Computed values

Within optB88-vdW, AuRuSnZn [F4̄3m] is found to have a mean atomic volume of 16.9 Å³ per atom.
Fe5Ga [C2/m] was studied in optB88-vdW (remark: doubtful: it includes the strain energy of another functional's geometry), where its ΔE_f equals -0.07 eV per atom.
As measured, unstrained Si (Ia-3) has a thermal conductivity of 20 W/(m K) (polycrystal, 300 K, measured total). Si [Ia-3] (+2.4% uniaxial strain along [111]) was studied in DFT-r2SCAN (remark: metallic, and in good metals electrons carry most of the heat; the lattice part leaves out scattering by electrons, so may be too high), where its lowest q = 0 optical phonon frequency ν_opt (minus sign if imaginary) equals 174.3 cm-1, its κ_l,avg (300 K) equals 33.90 W/m-K, its lattice thermal conductivity perpendicular to the c axis at 300 K equals 32.89 W/m-K, its κ_L along the c axis at 300 K equals 35.91 W/m-K and its κ_l,avg (300 K, no isotope scattering) equals 35.03 W/m-K.
Within DFT-HSE06, B₈CaMgNb₂ [Immm] is found to have a mean atomic volume of 9.9 Å³ per atom.
HfO₆ScTa [P4₂nm] was studied in DD-r²SCANH, where its calculated smallest valence-to-conduction band gap at the same k-point equals 5.903 eV.
Within DFT-r2SCAN, Ag₃NaS₄Sr₂ [Cm] is found to have a directionally averaged hole effective mass (harmonic mean) of 0.555 m_e and a highest Γ-point phonon frequency of the simulation cell of 271.6 cm-1.
Within DFT-r2SCAN, GeLi₂Se₄Zn [I4̄2m] (remark: doubtful: two programs disagree under PBEsol) is found to have a length of lattice vector c of 11.90 Å.
Mn2InC2 [Cmmm] was studied in BEEF-vdW (remark: not the ground state), where its near-Fermi-level density of states (DOS, window half-width ≈ 0.2 eV) equals 0.449 states/eV per atom, its spin polarization ratio near the Fermi energy equals -23.36 % and its largest single-site spin moment (m_max) equals 3.276 μB.
Within PET-OMat-S (machine-learned potential), Cu₆Se₈TaV [P4̄m2] is found to have a mean atomic volume of 22.8 Å³ per atom.
Be3ZnSe4 [P-43m] (+1.5% biaxial strain in the (110) plane) was studied in r²SCAN+D4, where its calculated smallest valence-to-conduction band gap at the same k-point equals 3.060 eV.
Within DFT-HSE06, PRuY [P6̄2m] is found to have a calculated energy gap of 0.00 eV.
RhRuTa₂ [Fm3̄m] was studied in SCAN, where its near-Fermi-level density of states (DOS, window half-width ≈ 0.2 eV) equals 1.354 states/eV per atom and its average v_F equals 3.392 10⁵ m/s.
WMn2Pt [P4/mmm] was studied in DFT-PBEsol, where its density equals 15.70 g/cm3, its average nearest-neighbor distance ⟨d_NN⟩ equals 2.610 Å and its mean W–neighbor distance (12 nearest neighbors) equals 2.636 Å.
CdPb₅S₅Se [P3m1] (ε_[0001] = -1%, uniaxial) was studied in DFT (LDA), where its mean atomic volume equals 24.0 Å³ per atom.
Within PBEsol+DMFT, Co₂Si [Fm3̄m] (+2% biaxial strain parallel to (001)) is found to have a highest long-lived on-site d-electron moment in the paramagnetic (PM) phase of 0.282 μB, a largest instantaneous d-shell moment m_inst of 1.397 μB and a QP mass enhancement of 1.559.
GeRu₄Si₃ [R3] was studied in DFT-PBEsol, where its lowest q = 0 optical phonon frequency ν_opt (minus sign if imaginary) equals 149.8 cm-1, its κ_l,avg (300 K) equals 11.45 W/m-K, its lattice thermal conductivity perpendicular to the c axis at 300 K equals 11.11 W/m-K, its κ_L along the c axis at 300 K equals 12.14 W/m-K and its κ_l,avg (300 K, no isotope scattering) equals 11.81 W/m-K.